## carbon, isolated sheet, +1.2% in-plane uniaxial strain perpendicular to the shortest lattice vector
PBEsol results
remark: doubtful
work function Φ: 4.36 eV

## TaWSSe₃ (P3m1)
rVV10 results
V/N: 21.3 Å³ per atom

## Pb₃ZrHf₂O₉ (Pmm2)
r²SCAN+rVV10 results
computed smallest direct gap: 3.034 eV

## wolframite-type magnesium tungstate, (010) biaxial strain, ε = -1%
HSE06@PBE results
computed bandgap energy: 5.16 eV
measured: MgWO4 (P2/c): optical gap 4.17 eV (at an unstated temperature, by ultraviolet–visible spectroscopy, on a sample made by solid-state reaction)

## Sn5GeSi4 (R3m), +2% biaxial strain in the (11-20) plane
r2SCAN results
density of states N(E) averaged over approximately E_F ± 0.2 eV: 0.162 states/eV per atom

## SnGeSSe (Pm), +3% biaxial strain in the (001) plane
HSE06@PBE results
computed smallest direct gap: 1.490 eV

## zirconium titanate (I-4m2), (001) biaxial strain, ε = -1%
GW (G₀W₀@PBE) results
computed bandgap energy: 3.90 eV
measured: unstrained ZrTiO4 (alloy, Pbcn): band gap 3.65 eV (diffuse reflectance at room temperature)

## 1T-titanium diselenide
PBE+D3(BJ) results
bulk modulus B_0: 45 GPa

## GeC, sheet, -0.8% uniaxial strain along a shortest lattice vector
HSEsol results
VBM depth below vacuum: 5.35 eV

## Sn₄S₃Te (R-3m)
r2SCAN results
V/N: 26.3 Å³ per atom

## In₂AlGaSe₆ (P-6m2)
SevenNet-0 (machine-learned potential) results
V/N: 25.4 Å³ per atom

## Be₃ZnO₃Se (Pm)
AM05 results
V/N: 10.9 Å³ per atom

## Pd₃Fe (Pmmn)
MEAM (force field) results
remark: without LO-TO splitting
highest Γ-point phonon frequency: 197 1/cm

## CdZn3Te4 (P3m1), +1.5% uniaxial strain along [0001], other dimensions held
PBE results
strain energy: 1.635 meV/atom
σ_uniaxial (tensile > 0): 1.210 GPa

## cadmium selenate (Cmcm)
SevenNet-l3i5 (machine-learned potential) results
V/N: 15.3 Å³ per atom

## ZrTi3N4 (R-3m)
PBEsol results
V/N: 9.9 Å³ per atom

## hydrogen (I4/mmm)
PBE0 results
computed bandgap energy: 11.15 eV
measured: H2 (solid, P63/mmc): optical gap 10.9 eV (electronic excitation threshold at zero pressure)

## tin diselenide, isolated sheet
r2SCAN results
average nearest-neighbor distance: 2.716 angstrom
thickness excluding van der Waals radii: 3.146 angstrom
a: 3.834 angstrom
average Se-site bond length (3 nearest neighbors): 2.716 angstrom

## GaB7N8 (Imm2), at 1.5 GPa
GFN1-xTB (tight binding) results
computed bandgap energy: 0.24 eV

## TaVO₅ (P2₁/m)
PBEsol results
V/N: 12.8 Å³ per atom
measured: TaVO5 (Pnma): volume 16.19 Å³/atom (diffraction)

## Sr₂HfTiO₆ (P4/mmm)
PBEsol results
formation energy: -3.36 eV per atom

## ScAlN2 (P3m1), on the lattice of GaAlN2
GW (G₀W₀@PBE) results
computed bandgap energy: 4.15 eV

## Hf₂WMo₃N₆ (P3m1)
PET-OMAD-S (machine-learned potential) results
V/N: 10.4 Å³ per atom

## Ti2VMn2Zn3 (Amm2), +3% biaxial strain in the (001) plane
PBEsol results
remark: doubtful
density of states N(E) averaged over approximately E_F ± 0.2 eV: 0.727 states/eV per atom
spin polarisation near the Fermi level: 23.63 %
maximum local spin moment: 2.366 μB
strain energy: 6.397 meV/atom
half-trace of the in-plane stress tensor (compression negative): 2.738 GPa